compound  space group  system  theory  result  experiment
Zr2TiS6  P-3m1, #164  -  vdW-DF2  calculated width of the largest electronic gap close to E_F 0.473 eV; calculated HOMO-LUMO gap 0.473 eV  -
AgCd2InS4  I-42m, #121  point defect Al_In, 1 out of 5  r2SCAN+rVV10  calculated width of the largest electronic gap close to E_F 1.210 eV; calculated HOMO-LUMO gap 1.210 eV  -
Mg3NiO4  Cmmm  -  r2SCAN50  calculated width of the largest electronic gap close to E_F 9.385 eV; calculated HOMO-LUMO gap 9.385 eV; maximum local spin moment 1.831 Bohr magnetons  -
Ge4SSe3  Pm, #6  -  HSE06  calculated width of the largest electronic gap close to E_F 1.468 eV; calculated HOMO-LUMO gap 1.468 eV  GeS0.25Se0.75 (alloy, Pnma): band gap 1.27 eV (nanostructure, diffuse reflectance)
cubic perovskite rubidium magnesium chloride  -  -  HISS  calculated width of the largest electronic gap close to E_F 6.580 eV; calculated HOMO-LUMO gap 6.580 eV  -
HgGa4Sb4Te  R3m, #160  point defect As_Sb (site 3 of 4), 1 out of 16  HISS+SOC  calculated width of the largest electronic gap close to E_F 0.374 eV; calculated HOMO-LUMO gap 0.374 eV  -
SnGeSe4  P-42c  neutral Ge vacancy, 24-atom cell  vdW-DF-C09  calculated width of the largest electronic gap close to E_F 0.796 eV; calculated HOMO-LUMO gap 0.796 eV  -
Sc7AlN8  R-3m, #166  -  mBEEF  calculated width of the largest electronic gap close to E_F 0.595 eV; calculated HOMO-LUMO gap 0.595 eV  -
MgZnO2  Pm  H substituting for O (site 2 of 6), 1 in 16  PBEsol  calculated width of the largest electronic gap close to E_F 2.145 eV; calculated HOMO-LUMO gap 0.000 eV  MgZnO2 (alloy, P63mc): band gap 4.5 eV (film)
Tl2O  R-3m  -  HSE06  calculated width of the largest electronic gap close to E_F 0.993 eV; calculated HOMO-LUMO gap 0.993 eV  -
GaAl6P2As5  R3m, #160  -  PBEsol  calculated width of the largest electronic gap close to E_F 1.202 eV; calculated HOMO-LUMO gap 1.202 eV  -
BiSbSeTe2  Cm, #8  point defect Ge_Bi (next to 3 Se and 3 Te), 1 out of 6  r2SCAN+D3(BJ)  calculated width of the largest electronic gap close to E_F 0.712 eV; calculated HOMO-LUMO gap 0.000 eV  -
Ca9Sn3O2  P-3m1, #164  point defect As_Sn (site 2 of 2), 1 out of 6  HSE06  calculated width of the largest electronic gap close to E_F 0.490 eV; calculated HOMO-LUMO gap 0.000 eV  -
SnSi4C5  Cm, #8  neutral point defect V_C (site 3 of 5), supercell of 30 atoms  HSE06@PBE  calculated width of the largest electronic gap close to E_F 1.125 eV; calculated HOMO-LUMO gap 1.042 eV  -
BaSr2CaTe4  P2/m, #10  -  HSE06  calculated width of the largest electronic gap close to E_F 2.360 eV; calculated HOMO-LUMO gap 2.360 eV  -
wurtzite GaAs  P63mc  Pt substituting for Ga, 6.25% Pt  HSE06  calculated width of the largest electronic gap close to E_F 0.442 eV; calculated HOMO-LUMO gap 0.000 eV  undoped GaAs (phase not stated): band gap 1.42 eV (crystalline material)